Calculated properties

## cubic diamond (C)
PBEsol results
average volume per atom: 5.6 Å³/atom
measured: volume = 5.67 Å³/atom (293 K, diffraction)

## hexagonal Ce$_{7}$Ni$_{3}$ (No. 186)
HSEsol results
lattice constant a: 9.772 Å
c: 6.372 Å

## orthorhombic Ba$_{2}$SiO$_{4}$
PBE results
calculated min. direct gap: 4.76 eV

## monoclinic K$_{2}$EuSiSe$_{5}$ (No. 14), using the r2SCAN-rVV10 relaxed structure
r2SCANh results
calculated bandgap energy: 1.29 eV
measured: band gap = 2.0 eV (monoclinic)

## orthorhombic Cs$_{2}$HgSe$_{2}$ (No. 55)
r2SCAN-L results
formation energy from the elements: -0.99 eV/atom

## orthorhombic ZnSeO$_{3}$ (No. 61)
RPBE results
remark: it relaxed far from the starting structure
calculated min. direct gap: 3.99 eV

## tetragonal TmPO$_{4}$ (No. 141)
PBE+D3 results
lattice constant a: 6.827 Å
c: 5.974 Å
measured: a = 6.83, c = 5.98 Å (xenotime, single crystal, single-crystal X-ray diffraction)

## Tl2SeO4 (Pnma)
PBEsol results
remark: it relaxed far from the starting structure
elastic tensor component C$_{33}$: 35.2 GPa
elastic tensor component C$_{44}$: 4.7 GPa
elastic tensor component C$_{66}$: 6.3 GPa